Calculated properties

We ran r²SCAN+rVV10 on a Cd_Mg center in PdYMg (space group P-62m) (1 in 9) and found that its near-Fermi-level density of states (DOS, window half-width ≈ 0.4 eV) is 0.706 states/eV per atom.
When Ga2LaSi2 (space group P-3m1) is calculated with DFT-PBEsol, the near-Fermi-level density of states (DOS, window half-width ≈ 0.2 eV) is 0.412 states/eV per atom.
When NiAs-type SnIr is calculated with SOGGA, the near-Fermi-level density of states (DOS, window half-width ≈ 0.2 eV) is 0.390 states/eV per atom and the average vF is 8.046 10⁵ m/s.
When the (001) surface of Sc6Ru5Sn (space group Immm) (13.5 Å film) is calculated with DFT-PBEsol, the theoretical electronic band gap is 0.0 eV.
We ran optB86b-vdW on TiS (space group P63/mmc) and found that its near-Fermi-level density of states (DOS, window half-width ≈ 0.2 eV) is 0.645 states/eV per atom and its average vF is 2.677 10⁵ m/s.
When OsK2Cs2O4 (space group C2/m) is calculated with DFT-PBEsol, the electron effective mass m* is 1.79 m_0.
We ran DFT-HSE06 on a Ga_Zn center in Zn2Pt2La (space group I4/mmm) (25% Ga) and found that its near-Fermi-level density of states (DOS, window half-width ≈ 0.4 eV) is 0.413 states/eV per atom.
We ran DFT-HSE06 on Y4ScAu5 (space group P4/mmm) and found that its theoretical electronic band gap is 0.0 eV.
We ran r²SCAN+D3(BJ) on a Bi_Te center (site 2 of 2) in TeS (space group P212121) (1 in 16) and found that its lattice parameter a is 6.650 Å, its unit-cell parameter b is 7.455 Å, its unit-cell parameter c is 10.33 Å, its mean distance between the dopant and its 2 nearest neighbours is 2.564 Å and its lattice volume change on a per-atom basis is -1.755 %.
When a neutral I-on-V antisite in a sheet of MgVI4 (36-atom cell) is calculated with DFT-PBEsol, the ionization potential (IP) is 4.6 eV.
When the (110) Pt8Ir surface (space group I4/mmm) (11.7 Å film) is calculated with vdW-DF-cx (remark: doubtful: it includes the strain energy of another functional's geometry), the surface energy is 2.4 J m-2.
When the (001) Ga2Ti3N surface (space group P4132) (5.1 Å film) is calculated with DFT-HSE06, the near-Fermi-level density of states (DOS, window half-width ≈ 0.2 eV) is 0.455 states/eV per atom.
We ran DFT-r2SCAN on W3SiO8 (space group Immm) and found that its theoretical electronic band gap is 0.0 eV.
When InCrO3 (space group R-3) is calculated with SevenNet-0 (machine-learned potential) (remark: without LO-TO splitting), the top zone-centre optical mode is 621 cm-1.
We ran DFT-PBEsol on Zn5AgPt4 (space group P4/mmm) (remark: without LO-TO splitting) and found that its top zone-centre optical mode is 221 cm-1.
When a neutral V_Ni center in Ni2PO5 (space group Fddd) (32-atom cell) is calculated with DFT-PBEsol, the near-Fermi-level density of states (DOS, window half-width ≈ 0.4 eV) is 0.376 states/eV per atom, the net spin magnetisation per cell is 0.039 μB and the largest on-site spin moment is 1.364 μB.
We ran HSEsol on GdF3 (space group Pnma) and found that its magnetic moment per atom is 1.8 μB per atom. In experiments on GdF3 (Pnma), the saturation moment per atom is 1.75 μB (powder, 2 K, VSM magnetometry).
When a neutral Bi_Ge center in Y6Ge2BiTe3 (space group C2/m) (36-atom cell, from the pure elements) is calculated with DFT-PBEsol (remark: doubtful: it relaxed to a cell whose proportions differ from the given one's by over 8%), the energy of formation is 0.2 eV.
When a Si_Sb center (site 1 of 2) in Sb2S3 (space group P21/c) (1 in 16) is calculated with DFT (LDA), the net spin magnetisation per cell is 1 μB and the largest on-site spin moment is 0.205 μB.
We ran DFT-PBEsol on VCrMnSi (space group F-43m) and found that its magnetic moment per atom is 0.5 μB per atom.
We ran DFT-r2SCAN on YHOS (space group P21/m) and found that its lattice parameter a is 5.456 Å, its unit-cell parameter b is 3.923 Å and its unit-cell parameter c is 6.329 Å.
When the (110) In2Ca2Sr2N surface (space group I41/amd) (3.6 Å film) is calculated with DFT-PBEsol, the near-Fermi-level density of states (DOS, window half-width ≈ 0.2 eV) is 0.773 states/eV per atom.
We ran DFT-r2SCAN on a neutral V_Ge center (next to 5 Ge, 3 Nb and 2 Ta) in ordered Ta0.5Nb0.5Ge2 (space group C2/m) (48-atom cell) and found that its average outward displacement of the defect's nearest neighbors is 0.006 Å and its largest host-atom relaxation distance is 0.123 Å.
We ran DFT-HSE06 on the (10-10) surface of Mn2Ga2Ge (space group P-3m1) (10.6 Å film) and found that its near-Fermi-level density of states (DOS, window half-width ≈ 0.2 eV) is 0.312 states/eV per atom, its spin polarization near EF is -8.51 % and its largest on-site spin moment is 3.933 μB.
We ran HSE12 on a sheet of Hf2ZrSnS8 (space group C2/m) (2 layers) and found that its ionization potential (IP) is 7.4 eV.
We ran DFT-r2SCAN on a Ca_La center in MnLaF5 (space group C2/c) (1 in 4) (remark: not the ground state) and found that its lattice parameter a is 9.312 Å, its unit-cell parameter b is 6.903 Å, its unit-cell parameter c is 7.842 Å, its mean distance between the dopant and its 7 nearest neighbours is 2.342 Å and its lattice volume change on a per-atom basis is -5.026 %.
We ran GW (G0W0 from HSE06) on a neutral P_In center in ordered In0.25Ga0.75P0.75As0.25 (space group Pm) (32-atom cell) and found that its theoretical HOMO-LUMO gap is 0.973 eV.
When Cd4Mg2Se3S2Te (space group Cm) is calculated with DFT-r2SCAN, the volume is 28 Å3/atom.
When Fe2ScBa3O9 (space group P-3m1) is calculated with DFT-r2SCAN (remark: doubtful), the spin polarization near EF is 54.53 %.
We ran WC on a Mn_Hf center in HfSrO3 (space group Pnma) (1 in 8) and found that its net spin magnetisation per cell is 3 μB and its largest on-site spin moment is 2.638 μB.
We ran WC on Mo10B4AsP (space group I422) (remark: doubtful: it includes the strain energy of another functional's geometry) and found that its formation enthalpy is -0.4 eV atom⁻¹.
We ran DFT-PBEsol on a neutral Cu_i center in MoLa3O6 (space group R-3) (40-atom cell) (remark: not the ground state) and found that its largest on-site spin moment is 1.548 μB.